First-principles data

crystal  symmetry  system  theory  remark  result  experiment
Ag2Se  Fm-3m  -  r2SCAN meta-GGA  -  volume 21.8 Å³ per atom  Ag2Se (P212121): volume = 19.86 Å³/atom (290 K, diffraction)
orthorhombic AuCuSn2  Pnnm  (001)-oriented surface, 8.7 Å film  SCAN  -  work function 4.57 eV  -
GaAl3N3P  P3m1  (11-20) surface, 8.3 Å film  r2SCAN meta-GGA  -  electron affinity 3.76 eV  -
hexagonal CoPd  P-6m2  (11-20)-oriented surface, 5.3 Å film  DFT (PBEsol)  -  net moment 1.11 μB per atom  -
CaF2  I4/mmm  O substituting for F, under -2% of biaxial strain in the (001) plane, 6.25% O  DFT (PBEsol)  -  net spin moment of the cell 1 μB; largest spin moment on one atom 0.666 μB  -
tetragonal InBi  P4/nmm  (001)-oriented surface, 5.0 Å film  DFT (PBE)  -  mean distance to the nearest neighbour 3.116 Å; distance between the film's outermost nuclei 3.749 Å; shortest distance between two atoms 3.116 Å  -
rhombohedral InGaS3  R3c  point defect V_Ga^{×}, 40-atom cell, from the pure elements  optB86b-vdW  doubtful: it includes the strain energy of another functional's geometry  defect formation energy 4.44 eV  -
Bi2Sb2SeTe4S  -  2D form  PBE0@PBE  doubtful  electron affinity 4.38 eV  -
SnSi3  R3m  (11-20) surface, 8.1 Å film, hydrogen-capped  WC  -  ionization potential 4.60 eV  -
orthorhombic CaMgF4  Cmmm  (010)-oriented surface, 7.1 Å film  LAK  -  ionization potential 9.04 eV  -
NiFe  P-6m2  (11-20) surface, 7.4 Å film  optB88-vdW  -  net moment 1.69 μB per atom  -
rhombohedral ordered AlP0.5As0.5  R3m  (11-20)-oriented surface, 5.9 Å film  PBEsol+D3(BJ)  -  electron affinity 5.16 eV  -
monoclinic TaNbO5  Cm  -  PET-OMat-S (machine-learned potential)  -  volume 14.4 Å³ per atom  -
trigonal In2GaTe3  P-3m1  point defect V_In^{×}, 24-atom cell, from the pure elements  PET-MAD-S 1.6 (machine-learned potential)  -  defect formation energy 0.37 eV  -
hexagonal CoAg  P-6m2  (11-20)-oriented surface, 6.8 Å film  DFT (PBE)  -  surface energy 0.97 J/m²  -
MgZn2O3  C2/m  (100) surface, 13.4 Å film  rigid-ion Morse (force field)  -  surface energy 1.96 J/m²  -